Calculated properties

* As2 Eu1 Zn2 (No. 164): PBE+D3(BJ)+U magnetic moment per atom 1.40 μB/atom; vs measured: saturation moment per atom = 1.4 μB (trigonal, single crystal, 2 K, VSM magnetization)
* (100) Fe2 Ni3 surface (No. 12), 7.2 Å film: PBEsol magnetic moment per atom 1.51 μB/atom
* LaMnSi2 (Cmcm), (001) surface, 8.0 Å film: PBEsol magnetic moment per atom 0.54 μB/atom
* (0001) hexagonal GdCl3 surface, 6.1 Å film: PBE magnetic moment per atom 1.75 μB/atom
* Heusler MnRh2Ge (Fm-3m), (110) surface, 4.3 Å film: r2SCAN magnetic moment per atom 1.19 μB/atom
* (10-10) Al1 Co1 surface (No. 166), 6.2 Å film: PBEsol magnetic moment per atom 0.33 μB/atom
* (10-10) Fe1 Ni1 surface (No. 166), 5.7 Å film: LDA magnetic moment per atom 1.67 μB/atom
* (110) Co2 Cr1 Si1 surface (No. 225), 7.9 Å film: PBEsol magnetic moment per atom 0.63 μB/atom
* (11-20) Fe1 Pd1 surface (No. 166), 8.0 Å film: PBEsol magnetic moment per atom 1.66 μB/atom
* (110) Al1 Co2 Fe3 surface (No. 123), 3.9 Å film: PBEsol magnetic moment per atom 1.84 μB/atom
* orthorhombic perovskite CaRuO3: PBE magnetic moment per atom 0.33 μB/atom
* (110) L21 MnAu2Al surface, 9.0 Å film: LDA (VWN) magnetic moment per atom 1.03 μB/atom
* Cu1 O4 Sn3 (No. 107), ultrathin sheet, 2 layers: rev-vdW-DF2 magnetic moment per atom 0.06 μB/atom
* (11-20) Mn1 Ni1 Te2 surface (No. 166), 5.7 Å film: AM05 magnetic moment per atom 0.89 μB/atom
* CdMnTe2 (P3m1), (11-20) surface, 9.0 Å film: HSE06 (remark: not the ground state) magnetic moment per atom 1.25 μB/atom
* (100) Co1 Fe1 Pd1 surface (No. 107), 5.6 Å film: PBE magnetic moment per atom 1.73 μB/atom
* Ni1 Pd1 (No. 166): LDA magnetic moment per atom 0.53 μB/atom
* (11-20) Co2 Ni2 Pt1 surface (No. 160), 3.9 Å film: r2SCAN magnetic moment per atom 1.22 μB/atom
* alpha-TiCl3, ultrathin sheet, 1 layer: PBE magnetic moment per atom 0.25 μB/atom
* (110) Co1 Ni1 surface (No. 123), 6.9 Å film: LDA magnetic moment per atom 1.14 μB/atom
* rutile VO2 (P42/mnm), (001) surface, 4.3 Å film: rev-vdW-DF2 magnetic moment per atom 0.11 μB/atom
* Co1 Ir2 (No. 164): WC (remark: doubtful) magnetic moment per atom 0.48 μB/atom
* (110) Co1 Fe2 Ni1 surface (No. 47), 4.0 Å film: PBEsol magnetic moment per atom 1.95 μB/atom
* Al1 Co2 Ni1 (No. 139): PBE magnetic moment per atom 0.73 μB/atom